Calculated properties

Crystal; Symmetry; System; Functional; Remark; Result; observed
Ta2Ge; I4/mcm, #140; -; LDA (VWN); -; theoretical band gap 0.00 eV; Ta2Ge (phase not stated): band gap = 0 eV (a metal, no gap)
Nb3Ru; Fm-3m; -; LDA; -; "density of states within about 0.2 eV of the Fermi level 0.535 states/eV per atom; mean Fermi velocity 5.646 10⁵ m/s"; -
Zn2SSe; P3m1, #156; +1.5% strain applied along the [0001] axis; AM05; -; "energy relative to the unstrained cell 1.442 meV/atom; uniaxial stress, positive in tension 1.442 GPa"; -
ScGeSe3; R-3, #148; -; HSE06+D3(BJ); -; bulk modulus 38 GPa; -
AgCu2PS4; Pmn2_1, #31; +0.8% strain applied along the [010] axis; PET-MAD-S 1.6+D3(BJ) (machine-learned potential); -; volume 18.2 Å³/atom; -
NbMo2SiC4; P3m1, #156; -; r²SCAN; -; formation energy 0.06 eV/atom; -
LaPtGe2Si; I4mm, #107; at the lattice parameters of LaNiGe2Si; GGA-PBEsol; -; "resistivity from phonons at 300 K (in the basal plane) 14.62 μΩ cm; resistivity from phonons at 300 K (along c) 44.45 μΩ cm; electron-phonon coupling constant λ 0.347; electrons' mean free path at 300 K 10.05 nm"; -
CaLaSi2; Amm2, #38; -; PET-OMat-S (machine-learned potential); -; volume 24.7 Å³/atom; -
ZrTi2RuN4; R3m, #160; -; HSE; -; theoretical band gap 0.00 eV; -
B3N2P; Imm2; -; r²SCAN; -; lowest optical phonon at the zone centre (negative if imaginary) 385.0 cm⁻¹; -
C15 NbCr2; Fd-3m, #227; +1.6% strain applied along the [001] axis; LAK; -; "density of states within about 0.2 eV of the Fermi level 0.918 states/eV per atom; energy relative to the unstrained cell 1.572 meV/atom; uniaxial stress, positive in tension 2.313 GPa"; -
BaZrO3; I4/mcm; +4.5% shear strain between [110] and [001]; r2SCAN+D3(BJ)-ATM; without LO-TO splitting; highest zone-center phonon frequency 802 cm-1; unstrained BaZrO3 (cubic perovskite, Pm-3m): highest zone-centre phonon = 516 cm⁻¹ (single crystal, infrared reflectivity with Kramers-Kronig analysis)
ZrAuCd2; P4/mmm, #123; -; SCAN; -; volume 19.8 Å³/atom; -
LaInTe2; R3m; +2% uniaxial strain along [11-20]; vdW-DF; -; volume 41.8 Å³/atom; -
Li4RaSb2; R-3m, #166; -; r2SCAN+rVV10; -; volume 25.5 Å³/atom; -
CdAlAsS; R3m, #160; -; GGA-PBEsol; -; formation energy -0.58 eV/atom; -